{"formula": "monoclinic Ta4Pd3Au", "sg": "Pm", "xc": "MACE-MPA-0 (machine-learned potential)", "energy of formation [eV per atom]": -0.13}
{"formula": "tetragonal Hf5Sb4", "sg": "I4/m", "xc": "DFT-r2SCAN", "energy of formation [eV per atom]": -0.49}
{"formula": "tetragonal ScTaAu8", "sg": "P4/m", "xc": "r2SCAN+SOC", "remark": "doubtful: it includes the strain energy of another functional's geometry", "energy of formation [eV per atom]": -0.33}
{"formula": "La2SeH4", "sg": "R-3m", "xc": "DFT-PBEsol", "energy of formation [eV per atom]": -1.04}
{"formula": "cubic Fe3Zn", "sg": "Fm-3m", "xc": "DFT-HSE06", "remark": "doubtful: it includes the strain energy of another functional's geometry", "energy of formation [eV per atom]": 0.12}
{"formula": "orthorhombic Mn4NbPtC2", "sg": "Immm", "xc": "DFT-r2SCAN", "remark": "doubtful: it includes the strain energy of another functional's geometry", "energy of formation [eV per atom]": -0.04}
{"formula": "MgW2O6", "sg": "P-31m", "xc": "DFT-r2SCAN", "energy of formation [eV per atom]": -2.28}
{"formula": "Cu2GeSe3", "sg": "Cm", "xc": "DFT-r2SCAN", "energy of formation [eV per atom]": -0.23, "expt.": "Cu2GeSe3 (Cc): formation enthalpy = -170 kJ/mol (at 298 K, by electromotive force measurements)"}
{"formula": "trigonal Pb3SeTe2", "sg": "P-3m1", "xc": "vdW-DF3-opt2", "energy of formation [eV per atom]": -0.45}
{"formula": "rhombohedral Y2PtPd3", "sg": "R-3m", "xc": "DFT-HSE06", "remark": "doubtful: it includes the strain energy of another functional's geometry", "energy of formation [eV per atom]": -1.02}
{"formula": "tetragonal YPt3Ge", "sg": "P4mm", "xc": "r2SCAN-L", "energy of formation [eV per atom]": -0.90}
{"formula": "monoclinic InMnI3", "sg": "C2/m", "xc": "r2SCAN+rVV10", "energy of formation [eV per atom]": -0.87}
{"formula": "MgAl2Se4", "sg": "Aem2", "xc": "TPSS", "remark": "doubtful: it includes the strain energy of another functional's geometry", "energy of formation [eV per atom]": -1.02}
{"formula": "monoclinic AgVI4", "sg": "C2", "xc": "DFT-PBEsol", "energy of formation [eV per atom]": -0.47}
{"formula": "monoclinic CuIrBr6", "sg": "C2/m", "xc": "optPBE-vdW", "remark": "doubtful: it includes the strain energy of another functional's geometry", "energy of formation [eV per atom]": -0.51}
{"formula": "monoclinic Zn6SSeTe4", "sg": "Cm", "xc": "r2SCAN+rVV10", "remark": "doubtful: it includes the strain energy of another functional's geometry", "energy of formation [eV per atom]": -0.50}
{"formula": "trigonal ordered Hf0.5Zr0.5S1.5Te0.5", "sg": "P3m1", "xc": "DFT (LDA)", "remark": "doubtful: it includes the strain energy of another functional's geometry", "energy of formation [eV per atom]": -1.47}
{"formula": "tetragonal ordered Hf1.5Ti1.5Ru2Ir", "sg": "P4/mmm", "xc": "SevenNet-l3i5 (machine-learned potential)", "energy of formation [eV per atom]": -0.81}
{"formula": "hexagonal ScZrNi4Al2", "sg": "P-6m2", "xc": "DFT-PBEsol", "energy of formation [eV per atom]": -0.62}
{"formula": "Ga4P3As", "sg": "I-42m", "xc": "DFT (LDA)", "energy of formation [eV per atom]": -0.37}
{"formula": "TaMoS2Te2", "sg": "R3m", "xc": "r2SCAN+D3(BJ)", "energy of formation [eV per atom]": -0.69}
{"formula": "orthorhombic MnBAsO", "sg": "Pmc21", "xc": "DFT-r2SCAN", "remark": "doubtful: it includes the strain energy of another functional's geometry", "energy of formation [eV per atom]": -0.85}
{"formula": "orthorhombic NiAg2CuSn2", "sg": "Immm", "xc": "PET-OMat-S (machine-learned potential)", "energy of formation [eV per atom]": 0.01}
{"formula": "trigonal BaCo2Cl6", "sg": "P-31m", "xc": "DFT-PBEsol", "energy of formation [eV per atom]": -1.21}
{"formula": "rhombohedral YAuSTe", "sg": "R-3m", "xc": "HSE06+D3(BJ)", "remark": "doubtful: it includes the strain energy of another functional's geometry", "energy of formation [eV per atom]": -1.27}
{"formula": "Sn3Bi2Se6", "sg": "P-31m", "xc": "DFT-HSE06", "remark": "doubtful: it includes the strain energy of another functional's geometry", "energy of formation [eV per atom]": -0.33}
{"formula": "tetragonal ordered K0.75Rb0.25Cl2F", "sg": "I4/mmm", "xc": "DFT-HSE06", "energy of formation [eV per atom]": -1.40}
{"formula": "CdH12TeO9", "sg": "R3", "xc": "MACE-MPA-0 (machine-learned potential)", "energy of formation [eV per atom]": -1.22}
{"formula": "rhombohedral Ta4Mo3", "sg": "R3m", "xc": "RPA@r2SCAN", "energy of formation [eV per atom]": -0.10}
{"formula": "monoclinic Hg2SnBi5", "sg": "Cm", "xc": "BEEF-vdW", "remark": "doubtful: it includes the strain energy of another functional's geometry", "energy of formation [eV per atom]": 0.18}
{"formula": "monoclinic NbIr2", "sg": "C2/m", "xc": "DFT-PBEsol", "energy of formation [eV per atom]": -0.41}
{"formula": "orthorhombic ordered Sb0.5P3.5GaAl2", "sg": "Imm2", "xc": "DFT-PBEsol", "energy of formation [eV per atom]": -0.32}